{"formula": "ZrSnS4", "sg": "P2/m", "case": "sheet, 1 layer", "xc": "PBE+D3(BJ)", "formation energy from the elements [eV/atom]": -0.97}
{"formula": "ordered Si₀.₅Ge₀.₅", "sg": "#51", "case": "(001) surface, H-passivated thin film, t = 22.4 Å", "xc": "DFT (PBEsol)", "remark": "doubtful: it includes the strain energy of another functional's geometry", "surface energy γ relative to the bulk crystal and gas-phase H₂ [J m-2]": 0.574}
{"formula": "NdCo2Ge2", "sg": "I4/mmm", "case": "(101) surface, 7.3 Å film", "xc": "PET-OMat-S (machine-learned potential)", "remark": "not the ground state", "surface energy γ [J m-2]": 1.46}
{"formula": "S₈SnTiW₂", "sg": "#12", "xc": "PET-OMAD-S (machine-learned potential)", "G_VRH [GPa]": 26.30, "Hill-averaged Young's modulus [GPa]": 65.42, "frequency of the highest optical mode at Γ in the computed cell [cm^-1]": 364.7, "Poisson's ratio (Voigt–Reuss–Hill average)": 0.244, "longitudinal acoustic velocity (polycrystalline average) [km/s]": 3.746, "transverse elastic wave velocity in the polycrystal [km/s]": 2.181}
{"formula": "cubic GaN", "case": "Si(Ga) defect, 1-in-16 replacement", "xc": "DFT (PBEsol)", "lattice parameter along the a axis [Å]": 4.498, "average of the 4 shortest interatomic distances from the doping site [Å]": 1.786, "relative variation of the volume per atom [%]": -0.122}
{"formula": "ordered Sn₀.₅Ge₀.₅", "sg": "#216", "case": "(110) surface, H-passivated thin film, t = 11.0 Å", "xc": "DFT (PBE)", "ionization potential (IP) [eV]": 4.48}
{"formula": "MgZnO2", "sg": "R-3m", "case": "(10-10) surface, 5.2 Å film", "observed": "Mg0.5Zn0.5O (alloy): band gap = 4.5 eV (film)", "xc": "DFT (PBEsol)", "computed E_gap [eV]": 0.66}
{"formula": "SnTe₂", "case": "2D sheet", "xc": "DFT (PBE)", "lattice parameter along the a axis [Å]": 4.132, "mean nearest-neighbor separation [Å]": 2.979, "thickness between the outermost atoms [Å]": 3.568, "mean separation ⟨d⟩ between tellurium and its 3 closest neighbors [Å]": 2.979}
{"formula": "AgI₄In", "sg": "#10", "case": "2D sheet, 1L", "xc": "MACE-MPA-0+D3(BJ) (machine-learned potential)", "cleavage energy Ecl [J m-2]": 0.25}
{"formula": "Ag₃Au₂CuIn₂", "sg": "#25", "xc": "r²SCAN+rVV10", "electronic DOS in a window of about ±0.4 eV centered on the Fermi energy [states/eV per atom]": 0.254}
{"formula": "MgZn4O5", "sg": "C2/m", "case": "(100) surface, 17.4 Å film", "observed": "Mg0.2Zn0.8O (wurtzite, P63mc): band gap = 3.58 eV (film, 300 K, UV-Vis transmittance and reflectance)", "xc": "DFT-LDA", "remark": "doubtful: the gap is so narrow that the bands may be crossed or inverted", "computed E_gap [eV]": 0.06}
{"formula": "CdCl₂", "sg": "#166", "case": "2D sheet, 3L", "xc": "revPBE+D3(BJ)", "EA [eV]": 4.27}